First-principles data

Compound	Symmetry	Case	observed	Functional	Energy of formation [eV per atom]
Pd8P	I4/mmm	-	-	r2SCAN meta-GGA	-0.1
IrThTe	P4/nmm, No. 129	-	-	r²SCAN+rVV10	-1.0
Ga<sub>3</sub>CuCo	P3m1, No. 156	-	-	r2SCAN meta-GGA	-0.2
ordered Na<sub>0.5</sub>Li<sub>0.5</sub>F	R-3m, No. 166	-	-	r2SCAN meta-GGA	-3.0
AlB2-type Al<sub>2</sub>Th	-	-	formation enthalpy = -140 kJ/mol (298 K, direct synthesis calorimetry)	DFT (PBE)	-0.4
C15 Ru<sub>2</sub>La	Fd-3m, No. 227	-	-	DFT-LDA	-0.1
NdNiSb	P63mc	-	-	r2SCAN meta-GGA	-0.9
Au<sub>3</sub>Ag<sub>2</sub>S<sub>5</sub>	C2/m, No. 12	-	-	r2SCAN meta-GGA	-0.1
TmRbO<sub>2</sub>	R-3m, No. 166	-	-	r2SCAN meta-GGA	-3.0
Ir<sub>2</sub>VMg	Fm-3m, No. 225	-	-	DFT (PBEsol)	-0.3
brownmillerite Sr2In2O5	Ima2	-	-	r2SCAN meta-GGA	-2.4
ZnGe<sub>5</sub>AsF	Imma, No. 74	-	-	r2SCAN meta-GGA	-0.5
Zr<sub>2</sub>CeSb	Cmcm, No. 63	-	-	r²SCAN+rVV10	-0.7
Rh<sub>6</sub>LuSiP<sub>3</sub>	P-6m2, No. 187	-	-	r2SCAN meta-GGA	-1.0
lutetium oxychloride (LuOCl)	R-3m, No. 166	-	formation enthalpy = -976.9 kJ/mol (powder, average of published experimental values)	r²SCAN+rVV10	-3.5
InNiY	P-62m, No. 189	-	-	r2SCAN meta-GGA	-0.5
KP<sub>4</sub>N<sub>7</sub>	Pmn2<sub>1</sub>, No. 31	-	-	r2SCAN meta-GGA	-0.6
TlOBr	Pmmn, No. 59	-	-	HSE06+D3	-0.6
AcNaS<sub>2</sub>	P2/m, No. 10	-	-	DFT (PBEsol)	-1.8
β-Ga2Se3	Cc	-	Ga2Se3 (phase not stated): formation enthalpy = -406 kJ/mol	HSE06+D3	-0.7
Ta<sub>2</sub>Ba<sub>5</sub>O<sub>10</sub>	C2/m, No. 12	-	-	r2SCAN meta-GGA	-3.1
IrLaSi<sub>3</sub>	I4mm, No. 107	-	-	r2SCAN meta-GGA	-0.9
half-Heusler BiPdYb	-	-	-	r²SCAN+rVV10	-0.9
HfNBr	P4/nmm	-	-	r²SCAN+D4	-1.8
SnNbS2	P-3m1	-	-	r2SCAN meta-GGA	-0.9
IrBaSi	P4/nmm, No. 129	-	-	DFT (PBE)	-0.7
BaOs2P2	I4/mmm	-	-	r2SCAN meta-GGA	-0.8
CuAu-type copper gallium sulfide	-	nonmagnetic calculation	-	r2SCAN meta-GGA	-0.7
HfNF	P2<sub>1</sub>/c, No. 14	-	-	DFT (PBEsol)	-2.6
NiPrH<sub>3</sub>	Cmcm, No. 63	-	-	r2SCAN meta-GGA	-0.5
zinc oxide (ZnO)	F-43m, No. 216	-	ZnO (zincite, P63mc): formation enthalpy = -348.28 kJ/mol (298 K)	HSE06 hybrid DFT	-1.5
Au<sub>4</sub>Sc<sub>4</sub>Ba	P4/nmm, No. 129	-	-	r2SCAN meta-GGA	-0.7